Calculated properties

Calculations on Mg2AgAlS4 (Fmm2) with PBEsol yield a volume of 21.6 Å³ per atom. With HSEsol, we obtain for tantalum titanium selenide (TaTi2Se6) (C2/m) a density of states within about 0.2 eV of the Fermi level of 0.290 states/eV per atom. With PET-MAD-S 1.6 (machine-learned potential), we obtain for intermetallic La2Rh3Cd (R-3m) an energy of formation of -0.63 eV per atom. With mBEEF, we obtain for sodium hexafluoroiridate(IV) (P-31m) (ε_biax = +1% in the (0001) plane) a net moment of 0.11 μB per atom. With HSE06@PBE, we obtain for Ba2YNbO6 (Fm-3m) (+1.6% biaxial strain in the (001) plane) a theoretical band gap of 4.77 eV. When unstrained Ba2YNbO6 (Fm-3m) is measured, the band gap is 3.8 eV (powder, diffuse reflectance). Calculations on cubic perovskite lead hafnate with HSE06 yield a theoretical smallest direct gap of 3.548 eV and a hole mass (harmonic mean over directions) of 0.468 m_e. Experiment gives PbHfO3 (perovskite, Pbam) a band gap of 3.4 eV (optical measurement). Calculations on intermetallic Sc6NiPt3Cu6 (P-6) (under 6 GPa pressure) with r²SCAN yield a volume of 16.0 Å³ per atom. Calculations on intermetallic MgScBi (P4/nmm) with PET-OMat-S (machine-learned potential) yield a volume of 26.1 Å³ per atom.